Benchmark for C6H11BrN2O (P-1)

### Volume
| source | value | notes |
|---|---|---|
| r2SCAN+rVV10 | 9.47 Å³/atom | calculated |
| expt. | 9.96 Å³/atom | 133 K, diffraction |